Computed values

1. yttrium monochloride (YCl) (R-3m): r2SCAN+D3(BJ) a 3.734 Å, c lattice constant 27.79 Å, density 3.692 g/cm^3, ⟨dNN⟩ 2.761 Å, mean spacing of neighbouring layers 9.264 Å
2. ZrTiSi4 (P2_1/m), (0 1 0) surface, film thickness 5.4 Å: DFT-PBE ⟨dNN⟩ 2.508 Å, film thickness measured between the outermost atomic centers 3.805 Å, shortest interatomic distance 2.373 Å
3. SnGeSbGaTe5 (P3m1): r2SCAN+rVV10 (remark: doubtful: it includes the strain energy of another functional's geometry) E_form -0.1 eV atom⁻¹
4. CdZnO2 (P-4m2): MACE-MPA-0 (machine-learned potential) c44 38.21 GPa, Poisson's ratio νH in the Hill approximation 0.387, polycrystalline P-wave velocity 4.907 km/s, isotropic aggregate VS 2.110 km/s, Debye temperature from elastic constants 290.9 K
5. AgPt (P4/mmm): rSCAN bulk resistivity × MFP, c direction 17.99 10⁻¹⁶ Ω m²
6. Sn3Ge2SiN8 (Pm), vanadium substitutional on Sn (site 3 of 3), 1 in every 9 substituted: DFT-PBE (remark: doubtful: the moment doesn't fit the electron count, so bands are partly filled on this k-mesh) net spin magnetic moment per cell 0.889 μ_B, largest on-site spin moment 0.602 μ_B
7. barium pernitride (BaN2) (C2/c): MACE-MPA-0 (machine-learned potential) volume per atom 20 A^3/atom [measured: volume = 18.37 Å³/atom (295 K, diffraction)]
8. K2PdBrCl3 (Amm2): DFT-PBEsol static εr 5
9. Fe5CoNi2 (Cmm2), (0 1 0) surface, film thickness 3.8 Å: DFT-PBEsol work function 4.9 eV
10. Te5Se3 (Pm-3m): PET-OMAD-S (machine-learned potential) Hill shear modulus 15.29 GPa, Hill-averaged Young's modulus 42.76 GPa, c11 122.2 GPa, c12 43.71 GPa, c44 7.14 GPa, highest zone-center phonon frequency of the computed cell 172.0 cm⁻¹
11. Ti2N2O (Cmc2_1), (1 1 0) surface, film thickness 10.4 Å: DFT-PBE (remark: doubtful: the cells may differ in a second way, such as a distortion that only some of them made, so their differences needn't come from the stated change) ionization energy 3.8 eV
12. Ba2CaNBi (P4/mmm): DFT (LDA) volume per atom 29 A^3/atom